DFT results

formula & space group & measured & functional & result \\
\hline
InMo(BO$_{3}$)$_{2}$ & C2/c & - & DFT (r2SCAN) & formation energy per atom -2.22 eV/atom \\
NbSn$_{2}$Bi & C2 & - & r2SCAN+rVV10 & formation energy per atom -0.08 eV/atom \\
(010)-oriented MnTc$_{3}$O$_{8}$ surface & C222 & - & DFT (r2SCAN) & γ$_{surf}$ 1.01 J/m^2 \\
iron phosphate & P$\bar{1}$ & FePO4 (Pnma): ordered moment = 4.15 μB (for Fe, at 2 K, by neutron diffraction, on a powder) & r2SCAN+U & maximum local magnetic moment 3.48 μ_B; saturation magnetisation μ_0M_s 0.00 T; magnetic energy difference ΔE = E$_{other}$ − E$_{FM}$ (lowest-energy other order) -6 meV per magnetic atom \\